Calculations on InCuAl2O4 (space group #187) with r²SCAN yield an elastic constant C44 of 48.64 GPa, a Poisson's ratio (Hill average) of 0.274, a longitudinal speed of sound in a polycrystal of 7.279 km/s, a transverse speed of sound in a polycrystal of 4.061 km/s and an elastic Debye temperature of 608.6 K.
With GGA-PBE, we obtain for fcc iridium (space group #225) an elastic constant C44 of 269.2 GPa. Measurements on it find a C44 of 270 GPa (0 K).
With vdW-DF-cx, we obtain for face-centered cubic gold an elastic constant C44 of 63.76 GPa, a Poisson's ratio (Hill average) of 0.404, a longitudinal speed of sound in a polycrystal of 3.561 km/s, a transverse speed of sound in a polycrystal of 1.429 km/s and an elastic Debye temperature of 186.7 K. When it is measured, the C44 is 42 GPa (fcc, 298 K), the Poisson's ratio is 0.44 (293 K), the longitudinal speed of sound is 3.24 km/s (polycrystal, 295 K), the transverse speed of sound is 1200 m/s (293 K, hard-drawn) and the Debye temperature is 162 K (calorimetric, limit T to 0 K).
Calculations on ScGaAl2N4 (space group #156) with PET-OMat-S (machine-learned potential) yield an elastic constant C44 of 66.83 GPa, a Poisson's ratio (Hill average) of 0.282, a longitudinal speed of sound in a polycrystal of 8.463 km/s, a transverse speed of sound in a polycrystal of 4.662 km/s and an elastic Debye temperature of 677.9 K.
With PET-OMat-S (machine-learned potential), we obtain for VCo6Ge3Si3 (space group P6mm) an elastic constant C44 of 97.53 GPa.
With PET-MAD-S 1.6 (machine-learned potential), we obtain for In3Ga2AlAs6 (space group #156) an elastic constant C44 of 26.45 GPa.
Calculations on lithium sulfide (Li2S) (space group #225) (with the lattice vectors of Li2Se) with PBE+D3(BJ) yield an elastic constant C44 of 26.99 GPa, a Poisson's ratio (Hill average) of 0.082, a longitudinal speed of sound in a polycrystal of 6.407 km/s, a transverse speed of sound in a polycrystal of 4.324 km/s and an elastic Debye temperature of 549.3 K.
With PET-OMat-S (machine-learned potential), we obtain for GaAlBi2 (space group R3m) (on the lattice of GaAlSb2) an elastic constant C44 of 16.14 GPa, a Poisson's ratio (Hill average) of 0.355, a longitudinal speed of sound in a polycrystal of 3.495 km/s, a transverse speed of sound in a polycrystal of 1.658 km/s and an elastic Debye temperature of 178.5 K.
Calculations on InGaO3 (space group #155) with MACE-MPA-0 (machine-learned potential) yield an elastic constant C44 of 66.25 GPa, a Poisson's ratio (Hill average) of 0.318, a longitudinal speed of sound in a polycrystal of 6.346 km/s, a transverse speed of sound in a polycrystal of 3.280 km/s and an elastic Debye temperature of 483.6 K.
With EAM (force field), we obtain for Mg6AuAg (space group #123) an elastic constant C44 of 32.98 GPa.
With PET-OMat-S (machine-learned potential), we obtain for Ga3Al2Sb3Bi2 (space group #160) an elastic constant C44 of 22.73 GPa.
With GGA-PBE, we obtain for copper (Cu) (space group #225) an elastic constant C44 of 76.72 GPa. Measurements on Cu (Fm-3m) find a C44 of 75.3 GPa (cubic, single crystal, 298 K, adiabatic).
With PET-OMat-S (machine-learned potential), we obtain for ScAlP2 (space group #160) an elastic constant C44 of 7.14 GPa, a Poisson's ratio (Hill average) of 0.386, a longitudinal speed of sound in a polycrystal of 6.152 km/s, a transverse speed of sound in a polycrystal of 2.653 km/s and an elastic Debye temperature of 311.8 K.
Calculations on Ga2AlP2As (space group #156) with PET-OMat-S (machine-learned potential) yield an elastic constant C44 of 39.89 GPa, a Poisson's ratio (Hill average) of 0.240, a Vickers hardness (empirical estimate) of 6.806 GPa, a longitudinal speed of sound in a polycrystal of 5.845 km/s, a transverse speed of sound in a polycrystal of 3.419 km/s and an elastic Debye temperature of 404.3 K.
Calculations on YGaAlN3 (space group #156) with r²SCAN (remark: doubtful: the cell is unstable against strain in DFT) yield an elastic constant C44 of 80.77 GPa.
Calculations on Cs3CuF5 (space group P4/mbm) with MACE-MPA-0 (machine-learned potential) yield an elastic constant C44 of 1.80 GPa and a Poisson's ratio (Hill average) of 0.378.
Calculations on RuNi2AgAl4 (space group #123) with PET-OMat-S (machine-learned potential) yield an elastic constant C44 of 87.75 GPa.
With Stillinger-Weber (force field), we obtain for wurtzite cadmium sulfide an elastic constant C44 of 39.02 GPa, a Poisson's ratio (Hill average) of 0.222, a longitudinal speed of sound in a polycrystal of 4.915 km/s, a transverse speed of sound in a polycrystal of 2.939 km/s and an elastic Debye temperature of 331.9 K. When it is measured, the C44 is 15.04 GPa (wurtzite), the Poisson's ratio is 0.38, the longitudinal speed of sound is 4.5 km/s (300 K), the transverse speed of sound is 1800 m/s, or 1.8 km/s (hexagonal, point group 6mm, single crystal, shear mode) and the Debye temperature is 219 K (wurtzite, 0 K).
With EAM (force field), we obtain for Fe2Co5Ni (space group #123) an elastic constant C44 of 104.3 GPa, a Poisson's ratio (Hill average) of 0.350, a longitudinal speed of sound in a polycrystal of 5.205 km/s, a transverse speed of sound in a polycrystal of 2.498 km/s and an elastic Debye temperature of 373.6 K.
Calculations on Ba6SnSiO10 (space group I-42m) with rigid-ion Morse (force field) yield an elastic constant C44 of 40.97 GPa.
Calculations on Co3PtSi4 (space group #146) with PET-OMat-S (machine-learned potential) yield an elastic constant C44 of 70.68 GPa, a Poisson's ratio (Hill average) of 0.337, a longitudinal speed of sound in a polycrystal of 5.997 km/s, a transverse speed of sound in a polycrystal of 2.971 km/s and an elastic Debye temperature of 435.9 K.
Calculations on B1 yttrium monosulfide with LDA yield an elastic constant C44 of 25.56 GPa, a Poisson's ratio (Hill average) of 0.300, a longitudinal speed of sound in a polycrystal of 5.958 km/s, a transverse speed of sound in a polycrystal of 3.184 km/s and an elastic Debye temperature of 391.5 K. In the lab, YS (Fm-3m) shows a C44 of 30 GPa, a Poisson's ratio of 0.284 (NaCl type, polycrystal), a longitudinal speed of sound of 5.794 km/s (single crystal, isotropic average of ultrasonic single-crystal elastic constants), a transverse speed of sound of 3.18 km/s (from the elastic constants, on a single crystal) and a Debye temperature of 387 K (NaCl structure, from elastic constants).
With SevenNet-0 (machine-learned potential), we obtain for MgZnGe2O6 (space group #146) (with the lattice vectors of MgZnSn2O6) an elastic constant C44 of 24.77 GPa, a Poisson's ratio (Hill average) of 0.246, a longitudinal speed of sound in a polycrystal of 4.932 km/s, a transverse speed of sound in a polycrystal of 2.864 km/s and an elastic Debye temperature of 415.3 K.
Calculations on Pb3BPO3 (space group #194) with GGA-PBEsol yield an elastic constant C44 of 16.03 GPa, a Poisson's ratio (Hill average) of 0.300, a longitudinal speed of sound in a polycrystal of 3.185 km/s, a transverse speed of sound in a polycrystal of 1.703 km/s and an elastic Debye temperature of 216.9 K.